First-principles data

Calculations on Ge1 O4 Sn1(1 0 0) surface (I-4m2) (5.8 Å thick) with MACE-MPA-0 (machine-learned potential) yield a surface energy of 0.8 J m⁻².
With PBEsol, we obtain for Ge1 N4 Sn2 (P21/m) a volume per atom of 15 Å³/atom.
With HSE06@PBE, we obtain for a 2D sheet of S1 Se1 W1 (R3m) (1-layer slab) a theoretical E_gap of 2.3 eV. When S1 Se1 W1 (R3m) is measured, the optical gap is 1.84 eV (film, 1 layer, photoluminescence band centre).
Calculations on Fe replacing Zr (Fe_Zr) in cubic BaZrO3 (Pm-3m) (on 1 of 8 sublattice sites) with PBE yield a total spin moment m_s of the cell of 4 μB and a largest atomic spin magnetic moment of 3.237 μB.
With HSE06@PBE, we obtain for C substituting for N (site 2 of 4) in SiGe3N4O2 (P1) (1 in 12) (remark: doubtful) a theoretical largest E_g near the Fermi energy of 2.708 eV.
Calculations on hcp Tc(0001) surface (13.2 Å thick) with PBE yield an electronic DOS in a window of about ±0.2 eV centered on the Fermi energy of 0.811 states/eV per atom.
Calculations on a sheet of In2TeSe (R3m) (2 layers) with r2SCAN+D3(BJ) (remark: doubtful) yield an ionization potential of 5.3 eV.
With PET-OMat-S (machine-learned potential), we obtain for In1 Tl1(11-20) surface (R-3m) (7.0 Å thick) a surface energy of 0.3 J m⁻².
With RPBE, we obtain for Hf2Zr3NbN6 (P2/m) an electronic DOS in a window of about ±0.4 eV centered on the Fermi energy of 0.328 states/eV per atom.
Calculations on Mo1 N2 Ti1(11-20) surface (P-6m2) (5.2 Å thick) with RPBE yield a surface energy of 1.3 J m⁻².
Calculations on Mg6 S1 Se1 Te4 (Cm) with r2SCAN yield a theoretical E_gap of 0.9 eV.
Calculations on Cd1 Hg2 Te4 Zn1 (I-42m) with Stillinger-Weber (force field) yield a Hill-averaged shear modulus G_H of 17.16 GPa, a Young's modulus E in the Hill approximation of 45.65 GPa, a maximum phonon frequency at Γ (simulation cell) of 250.7 cm-1, an energy relative to the composition-weighted average of HgZnTe2 and HgCdTe2 in their P-4m2 forms of 0.675 meV atom⁻¹, a Poisson's ratio (Hill) of 0.331 and a longitudinal wave velocity of the polycrystalline aggregate of 3.114 km s⁻¹.
Calculations on a 2D sheet of Hf1 S3 Se1 Sn1 (Cm) (2-layer stack) with vdW-DF-cx (remark: doubtful: the gap is so narrow that the bands may be crossed or inverted) yield a theoretical E_gap of 0.1 eV.
Calculations on Zn replacing Hg (Zn_Hg) (site 2 of 2) in a sheet of Hg6 O7 Si2 (8.33% Zn substitution) with PBEsol yield an ionization potential of 5.7 eV.
With PBE+D3, we obtain for Bi2 Cu1 La1 Se5 (P3m1) a theoretical ε(lowest unoccupied) − ε(highest occupied) of 0.000 eV.
With rev-vdW-DF2, we obtain for the (110) surface of rock-salt InP (Fm-3m) (5.8 Å film) (remark: doubtful: it includes the strain energy of another functional's geometry) a surface energy of 0.9 J m⁻². Measurements on InP (F-43m) find a surface energy of 0.86 J/m² (single crystal, (110) face, indentation bend fracture).
Calculations on zinc blende GaN(1 1 0) surface (F-43m) (11.1 Å thick) with LDA yield an electron affinity (EA) of 4.3 eV. In experiments on GaN (P63mc), the electron affinity is 4.1 eV.
Calculations on a (100)-oriented film of Nb1 W1 (t ≈ 10 Å, outermost Nb atoms replaced with Ni) with LDA yield a WF of 4.2 eV.
Calculations on a neutral Te monovacancy (V_Te) in Pb1 Te1 (I4/mmm) (+1% biaxial (001) strain, 32-atom supercell, Pb-rich conditions) with r2SCAN+rVV10 (remark: doubtful: it includes the strain energy of another functional's geometry) yield a formation energy of 1.5 eV.
With PBEsol, we obtain for Al replacing In (Al_In) (site 3 of 4) in As2 Ga1 In4 Sb3 (Cm) (on 1 of 12 sublattice sites) a substitution energy of -0.2 eV.
With LDA, we obtain for Hf2TiSnS8 (P2/m) a theoretical E_gap of 0.0 eV.
Calculations on Bi1 Na1 O2(0 0 1) surface (C2/c) (7.2 Å thick) with PBE yield an average nearest-neighbor distance of 2.217 angstrom, a slab thickness between the outermost nuclei of 4.902 angstrom and a shortest interatomic distance d_min of 2.058 angstrom.
With PBEsol+D3(BJ), we obtain for a sheet of Bi3Sb3Se5S4 (remark: doubtful: it includes the strain energy of another functional's geometry) a ΔH_f of -0.2 eV atom⁻¹.
With rev-vdW-DF2, we obtain for a 2D sheet of Bi1 Sb1 Sn1 Te4 (R3m) (2-layer stack) (remark: doubtful) an electron affinity (EA) of 4.6 eV.
With HSE06@PBE, we obtain for a sheet of Sn4SSe2Te (Pm) (2 layers) a theoretical E_g (direct) of 1.144 eV.
Calculations on Bi1 Sb1 Se2 Te1 (R3m) with PBE+D3(BJ) yield a m_h* (harmonic average over directions) of 0.127 m0, a Hill-averaged shear modulus G_H of 24.61 GPa, a Young's modulus E in the Hill approximation of 61.18 GPa, a c11 of 83.57 GPa and a c12 of 24.09 GPa.
With PBE, we obtain for Ga replacing Si (Ga_Si) (site 3 of 5) in C6 Si5 Sn1 (P3m1) (20% Ga substitution) an a-axis lattice constant of 3.202 angstrom and a unit cell dimension c of 16.07 angstrom.
With PBEsol, we obtain for Au1 Pt1(11-20) surface (P-6m2) (9.7 Å thick) a WF of 5.3 eV.
With PBEsol, we obtain for the (10-10) surface of L11 CoPt (R-3m) (3.8 Å film) an average nearest-neighbor distance of 2.473 angstrom, a slab thickness between the outermost nuclei of 2.903 angstrom and a shortest interatomic distance d_min of 2.336 angstrom.
With PBEsol, we obtain for Mo1 Ta2 W2 (R3m) an a-axis lattice constant of 4.518 angstrom and a unit cell dimension c of 13.79 angstrom.
Calculations on Cd1 Pb1 S1 Se1 (R3m) with HSE06@PBE yield a theoretical E_gap of 1.2 eV.
Calculations on a neutral Mo monovacancy (V_Mo) in Mo1 N3 Ta1 W1 (Pmn21) (24 atoms per supercell, pure elements as reference) with PBEsol yield a formation energy of -0.6 eV.